{"compound": "SnZrGe2O8", "space_group": "Pmm2", "method": "PBE+D3(BJ)", "volume per atom [Å³/atom]": 11}
{"compound": "β′-AgZn", "system": "-1.5% biaxial strain parallel to (001)", "experimental value": "unstrained AgZn (Pm-3m): volume 15.72 Å³/atom (diffraction)", "method": "PET-OMat-S (machine-learned potential)", "volume per atom [Å³/atom]": 16}
{"compound": "ZnSnS2", "space_group": "P4/nmm", "system": "pressure: 2 GPa", "method": "r2SCAN+rVV10", "DOS within ~0.2 eV of E_F [states/eV per atom]": 0.163}
{"compound": "TiSn3O8", "space_group": "Immm", "system": "-4.5% uniaxial strain along [100]", "method": "rigid-ion Morse (force field)", "volume per atom [Å³/atom]": 11}
{"compound": "RuPtCuAl3", "space_group": "Pmmm", "method": "PET-OMAD-S (machine-learned potential)", "formation energy from the elements [eV/atom]": -0.3}
{"compound": "Fe5Co2", "space_group": "Fmmm", "system": "+0.8% biaxial strain parallel to (001)", "method": "EAM (force field)", "energy difference ΔE with respect to the unstrained lattice [meV atom⁻¹]": 1.553, "direction-averaged in-plane stress σ_ip (positive for tension) [GPa]": 2.654}
{"compound": "SnSi2Ge3", "space_group": "Imm2", "system": "+1.2% biaxial strain in the (001) plane", "method": "DFT (PBE)", "remark": "without LO-TO splitting", "highest phonon wavenumber at q = 0 (without LO–TO splitting) [cm⁻¹]": 378}
{"compound": "Ba2HfTiSe6", "space_group": "P-3m1", "method": "DFT (PBEsol)", "theoretical density [g/cm^3]": 6.235, "average distance from each atom to its closest neighbor [Å]": 2.760, "length of lattice vector a [Å]": 7.016, "c-axis length [Å]": 6.090, "mean bond length between the Ti site and its 6 nearest neighbours [Å]": 2.565}
{"compound": "Ge7C", "space_group": "P3m1", "method": "PET-OMAD-S (machine-learned potential)", "lowest zone-center optical phonon frequency (negative if imaginary) [cm⁻¹]": 47.31}
{"compound": "BaCr4O8", "space_group": "R-3", "method": "PBE+U", "total magnetic moment per atom [μB/atom]": 0.8}
{"compound": "In", "space_group": "Cmme", "system": "pressure: 1 GPa", "experimental value": "In (I4/mmm) at ambient pressure: bulk modulus 41.1 GPa (300 K)", "method": "DFT (PBE)", "K_0 [GPa]": 41}
{"compound": "HfVSe2Te2", "system": "isolated sheet", "method": "DFT (PBEsol)", "DOS within ~0.2 eV of E_F [states/eV per atom]": 0.521, "spin polarization near E_F [%]": 62.86, "maximum spin magnetic moment on a single atom [μB]": 1.375}